Calculated properties

Calculations on cubic CeB₆ (cerium hexaboride) in #221 with PBE (remark: without LO-TO splitting) yield a top zone-centre optical mode of 1302 cm-1. Experimentally, it has a highest zone-centre phonon of 1271 cm⁻¹ (single crystal, 300 K, Raman scattering).

With PBE, we obtain for SnSi7 in P-43m (-0.5% biaxial strain in the (001) plane) (remark: without LO-TO splitting) a top zone-centre optical mode of 475 cm-1.

Calculations on Ir2Si in P63/mmc with LDA (remark: without LO-TO splitting) yield a top zone-centre optical mode of 372 cm-1.

With PET-MAD-S 1.6 (machine-learned potential), we obtain for cubic Mg₄SnN₄ in #215 (remark: without LO-TO splitting) a top zone-centre optical mode of 627 cm-1.

Calculations on SnSi3 in P-3m1 (-1.5% biaxial strain in the (10-10) plane) with GFN1-xTB (tight binding) (remark: without LO-TO splitting) yield a top zone-centre optical mode of 476 cm-1.

Calculations on CuAu-ordered Ga₀.₅Al₀.₅As (-1% (001) biaxial strain) with PET-OMat-S (machine-learned potential) (remark: without LO-TO splitting) yield a top zone-centre optical mode of 363 cm-1.

Calculations on tetragonal MgPd₆Au in #123 with EAM (force field) (remark: without LO-TO splitting) yield a top zone-centre optical mode of 335 cm-1.

Calculations on tetragonal ordered In₀.₇₅Ga₀.₂₅Se in #121 with PBEsol (remark: without LO-TO splitting) yield a top zone-centre optical mode of 254 cm-1.

With PBEsol, we obtain for VNiSi in F-43m (remark: without LO-TO splitting) a top zone-centre optical mode of 337 cm-1.

Calculations on hexagonal tungsten monocarbide with PBEsol (remark: without LO-TO splitting) yield a top zone-centre optical mode of 623 cm-1.

With PBE+D3(BJ), we obtain for tetragonal SnZnO₂ in #99 (remark: without LO-TO splitting) a top zone-centre optical mode of 515 cm-1.

Calculations on tetragonal YPtSn₂ in #123 with PBE (remark: without LO-TO splitting) yield a top zone-centre optical mode of 198 cm-1.

With bond-order (force field), we obtain for GaAs (gallium monoarsenide) (+3% (001) biaxial strain) (remark: without LO-TO splitting) a top zone-centre optical mode of 295 cm-1. In the lab, unstrained GaAs (F-43m) shows a highest zone-centre phonon of 269.1 cm⁻¹ (polycrystal, 295 K, micro-Raman).

With PET-OMat-S (machine-learned potential), we obtain for LiPdGa2 in Fm-3m (remark: without LO-TO splitting) a top zone-centre optical mode of 336 cm-1.

Calculations on wurtzite tin monocarbide with r2SCAN (remark: without LO-TO splitting) yield a top zone-centre optical mode of 646 cm-1.

With PET-OMat-S (machine-learned potential), we obtain for orthorhombic SnWO₅ in #38 (remark: without LO-TO splitting) a top zone-centre optical mode of 863 cm-1.

Calculations on trigonal Al₃Sb₂As in #156 with LDA (remark: without LO-TO splitting) yield a top zone-centre optical mode of 362 cm-1.

With PBE, we obtain for ZnSe (zinc monoselenide) (+0.5% (001) biaxial strain) (remark: without LO-TO splitting) a top zone-centre optical mode of 194 cm-1. In the lab, unstrained ZnSe (zincblende, F-43m) shows a highest zone-centre phonon of 207 cm⁻¹ (Raman scattering).

With GFN1-xTB (tight binding), we obtain for cubic Ni₃Si (trinickel silicide) in #221 (+1% (001) biaxial strain) (remark: without LO-TO splitting) a top zone-centre optical mode of 157 cm-1.

Calculations on cubic LaB₆ (lanthanum hexaboride) in #221 with RPBE+D3 (remark: without LO-TO splitting) yield a top zone-centre optical mode of 1273 cm-1. When it is measured, the highest zone-centre phonon is 1262 cm⁻¹ (single crystal, A1g mode, highest of the Raman-active modes, Raman scattering).

With SevenNet-0 (machine-learned potential), we obtain for hexagonal ZrTi₂ in #191 (+1.5% biaxial (0001) strain at constant perpendicular cell length) (remark: without LO-TO splitting) a top zone-centre optical mode of 124 cm-1.

Calculations on tetragonal SrBaHf₂O₆ in #123 with PBE (remark: without LO-TO splitting) yield a top zone-centre optical mode of 750 cm-1.

Calculations on trigonal GaAl₂B₃N₆ in #156 with SevenNet-l3i5 (machine-learned potential) (remark: without LO-TO splitting) yield a top zone-centre optical mode of 1127 cm-1.

Calculations on orthorhombic La₂Hf₂O₇ (LHO) in #36 with SevenNet-l3i5 (machine-learned potential) (remark: without LO-TO splitting) yield a top zone-centre optical mode of 752 cm-1. In experiments on La2Hf2O7 (pyrochlore, Fd-3m), the highest zone-centre phonon is 755 cm⁻¹ (powder, highest Raman-active mode, F2g, Raman spectroscopy).